Computed values

- VCl3 (vanadium chloride) [R-3, No. 148]: revTPSS (remark: it relaxed far from the starting structure) volume 30.2 Å³ per atom [measured: volume 22.62 Å³/atom (diffraction)]